DFT results

Task: estimate the DFT-r2SCAN result for K<sub>3</sub>AuO<sub>2</sub> in P4<sub>2</sub>/mnm, #136.
Answer: volume 22.3 Å³/atom

Task: estimate the DFT-r2SCAN result for Ti<sub>4</sub>FeRu<sub>5</sub> in P4/mmm, #123.
Answer: volume 14.2 Å³/atom

Q: What does DFT-r2SCAN give for La<sub>3</sub>GaSi in P2<sub>1</sub>/m, #11?
A: The volume is 28.1 Å³/atom.

Task: estimate the DFT-r2SCAN result for Ba<sub>2</sub>Pd<sub>2</sub>Ga in Fdd2, #43.
Answer: volume 26.8 Å³/atom

Q: What does DFT-r2SCAN give for Ba<sub>8</sub>In<sub>2</sub>Ge in C2/m, #12?
A: The volume is 45.3 Å³/atom.

Task: estimate the DFT-r2SCAN result for CaLaAgSn in F-43m, #216.
Answer: volume 28.2 Å³/atom

Task: estimate the DFT-r2SCAN result for Sc<sub>6</sub>In<sub>2</sub>CO in Fm-3m, #225.
Answer: volume 18.1 Å³/atom

Task: estimate the DFT-r2SCAN result for La<sub>2</sub>Co<sub>3</sub>IrAs<sub>4</sub> in P-4m2, #115.
Answer: volume 17.1 Å³/atom

Task: estimate the DFT-r2SCAN result for NbCrPt<sub>6</sub> in P4/mmm, #123.
Answer: volume 15.3 Å³/atom

Q: What does r²SCAN+rVV10 give for Cs<sub>3</sub>Pm<sub>2</sub>HoS<sub>6</sub> in C2/m, #12?
A: The volume is 29.7 Å³/atom.

Experimentally, Sc3Ni2Si3 (Cmcm) has a volume of 15.80 Å³/atom (diffraction).
Task: estimate the DFT-r2SCAN result for Sc<sub>3</sub>Ni<sub>2</sub>Si<sub>3</sub> in Cmcm, #63.
Answer: volume 15.6 Å³/atom

Q: What does r²SCAN+rVV10 give for AgIn<sub>2</sub>Te<sub>4</sub> in I-4, #82?
A: The volume is 33.4 Å³/atom.

Task: estimate the DFT-r2SCAN result for ScPd<sub>6</sub>Sb<sub>2</sub> in C2/m, #12.
Answer: volume 16.8 Å³/atom

Q: What does DFT-r2SCAN give for Pd<sub>6</sub>Cu<sub>2</sub>Si in P4<sub>2</sub>/mnm, #136?
A: The volume is 13.8 Å³/atom.

Q: What does DFT-r2SCAN give for CuPdTeO<sub>6</sub> in C2/c, #15?
A: The volume is 11.2 Å³/atom.

Q: What does DFT-r2SCAN give for tetragonal Ge2Ir2Pr in P4/nmm, No. 129?
A: The volume is 18.4 Å³/atom.